Calculated properties

orthorhombic SiHfSe4 (space group Cmmm) | revTPSS (remark: doubtful: it includes the strain energy of another functional's geometry) | energy of formation -0.66 eV per atom
rhombohedral LuAl2GaO6 (space group R3) | B3LYP | computed smallest direct gap 6.315 eV
layered α-LiAlO2 | PBEsol+D3(BJ) | hole mass (harmonic mean over directions) 1.685 m_e
tetragonal Bi3Ta2N3O4 (space group I-4m2) | DFT (PBEsol) | computed band gap 0.00 eV
trigonal Ir2CoAl (space group P3m1) | DFT (PBE) (remark: doubtful) | net moment 0.29 μB per atom
wurtzite MgO | PBE+D3(BJ) | volume 11.9 Å³ per atom [measured: MgO (Fm-3m): volume = 9.35 Å³/atom (300 K, diffraction)]
tetragonal KMgSb (space group P4/nmm), cell parameters taken from KMgBi | PW91 | bulk modulus 17 GPa
hexagonal Na6SbBi (space group P-6m2) | DFT (PBE) | energy of formation -0.41 eV per atom
rhombohedral Ni3TeO6 (space group R3) | DFT (PBE) | lattice constant a 5.143 Å | lattice constant c 13.96 Å | density 6.228 g/cm³ | mean distance to the nearest neighbour 2.009 Å [measured: a = 5.109, c = 13.767 Å (292 K, X-ray diffraction)]
orthorhombic NbTi3Ge4 (space group Pmmm), shear strain of +1.5% between the [100] and [001] directions | PET-OMat-S (machine-learned potential) | energy relative to the unstrained cell 1.598 meV/atom | shear stress 2.100 GPa
tetragonal VZn2Al (space group P4/mmm), (100) plane strained biaxially by -3% | DFT-LDA | density of states within about 0.2 eV of the Fermi level 0.314 states/eV per atom | mean Fermi velocity 4.590 10⁵ m/s | energy relative to the unstrained cell 22.80 meV/atom | mean in-plane stress, positive in tension -9.939 GPa
RuNi3GeSi3 (space group Pm) | SevenNet-l3i5 (machine-learned potential) | bulk modulus 178 GPa